Computed values

PBEsol+DMFT predicts that orthorhombic Sc2TaMn (Imm2) has a largest paramagnetic-state d-shell local moment at long times of 0.324 μ_B, a maximum instantaneous local moment of a d shell of 1.912 μ_B and a quasiparticle mass enhancement 1/Z of 1.137. HSE gives Cd5CrNi2O8 (P4/mmm) a calculated bandgap energy of 0.00 eV. r²SCAN gives tetragonal La3Pt2N3P2 (I4/mmm) a formation energy of -1.24 eV/atom. HSE gives orthorhombic CaLaIrZn (Amm2) (under uniaxial strain of -1.5% in the [001] direction) a N(E) within ~0.2 eV of EF of 0.505 states/eV per atom, a mean carrier speed at the Fermi energy of 4.278 10⁵ m/s, a strain energy of 0.947 meV atom⁻¹ and an applied uniaxial stress (σ > 0 for tension) of -0.841 GPa. rVV10 predicts that monoclinic C12H20CoN2O12 (C2/m) (remark: without LO-TO splitting) has a maximum zone-center phonon frequency (no LO-TO splitting) of 3365 cm^-1. M06-SX predicts that tetragonal Gd2MoO6 (I-42m) has a calculated bandgap energy of 5.17 eV. When Gd2MoO6 (C2/c) is measured, the band gap is 3.28 eV (powder, absorption edge from reflection spectrum). MACE-MPA-0 (machine-learned potential) predicts that cubic La3Li3Bi4 (I-43d) has a polycrystalline longitudinal elastic wave velocity vl of 3.199 km/s, a transverse sound velocity vt of the polycrystalline aggregate of 1.944 km/s and a Debye temperature ΘD from the average sound velocity of 213.2 K. HLE17 gives monoclinic HfTaS3Se (Cm) a N(E) within ~0.2 eV of EF of 0.411 states/eV per atom. mBJ gives rhombohedral KHCl2 (R-3m) (remark: doubtful) an orientationally averaged effective hole mass (harmonic average) of 2.931 m_0. r²SCAN gives CuO (Cmce) (-0.5% uniaxial strain along [100]) an average volume per atom of 10.3 Å³/atom. In experiments on unstrained CuO (C2/c), the volume is 9.85 Å³/atom (diffraction). LDA (VWN) predicts that Te2O2SeS (Pm) has an orientationally averaged effective hole mass (harmonic average) of 0.834 m_0. r2SCAN+rVV10 predicts that trigonal Bi2SbTe3 (P-3m1) has an a-axis lattice constant of 4.391 Å, a unit cell dimension c of 24.66 Å, a ρ of 7.439 g/cc and an average distance from each atom to its closest neighbor of 3.076 Å. HSE predicts that La2YIn3S6 (C2/m) (+1.5% biaxial strain in the (010) plane) has an average volume per atom of 28.5 Å³/atom. optB88-vdW predicts that monoclinic C6H18BGaO (P2_1/c) (under an applied pressure of 1 GPa) has an average electron effective mass of 0.92 m_0. HSE06+D3 gives C3H3IN2O3 (P21/m) (remark: doubtful) an average electron effective mass of 5.57 m_0. PET-MAD-S 1.6 (machine-learned potential) gives Ag5Li3 (P4/mmm) a G_Hill of 20.64 GPa, an aggregate Young's modulus Y (VRH) of 52.57 GPa, a single-crystal elastic constant C11 of 74.39 GPa, a single-crystal elastic constant C12 of 19.88 GPa, a single-crystal elastic constant C13 of 30.79 GPa and a single-crystal elastic constant C33 of 43.54 GPa. rVV10 gives hexagonal W2N3 (P6_3/mmc) (under an applied pressure of 4.5 GPa) a N(E) within ~0.2 eV of EF of 0.394 states/eV per atom. DFT-LDA gives tetragonal SrAuZnAs2 (I-4m2) a N(E) within ~0.2 eV of EF of 0.336 states/eV per atom. r²SCAN gives cubic Pd3Al (Pm-3m) a ρ of 9.883 g/cc, an average distance from each atom to its closest neighbor of 2.740 Å, an a-axis lattice constant of 3.875 Å and a ⟨dNN⟩ (Al site, 12-fold coordination) of 2.740 Å. GGA-PBEsol predicts that orthorhombic CaVO3 (Pnma) (under an applied pressure of 2 GPa) has a N(E) within ~0.4 eV of EF of 0.364 states/eV per atom, a spin polarization near EF of 12.35 % and a largest local magnetic moment (spin contribution) of 0.181 μ_B. HSE predicts that tetragonal Hf3Sc3Ru4Ir2 (P4/mmm) has a formation energy of -1.06 eV/atom. r²SCAN predicts that hexagonal TaWMo2Se8 (P-6m2) ((0001) plane strained biaxially by +3%) has a N(E) within ~0.4 eV of EF of 0.198 states/eV per atom. GGA-PBEsol gives hexagonal Mg2NiAl (P6_3/mmc) (under uniaxial strain of +0.75% in the [1-100] direction) a N(E) within ~0.2 eV of EF of 0.357 states/eV per atom, a strain energy of 0.269 meV atom⁻¹ and an applied uniaxial stress (σ > 0 for tension) of 0.703 GPa. r²SCAN gives rhombohedral MoSi4C5 (R3m) ((0001) plane strained biaxially by +0.5%) an a-axis lattice constant of 3.107 Å, a unit cell dimension c of 39.25 Å, a ρ of 4.075 g/cc, an average distance from each atom to its closest neighbor of 1.906 Å, a shortest Si–neighbor distance in the first coordination shell of 1.891 Å and a longest Si–X distance (X = first-shell neighbor) of 1.913 Å.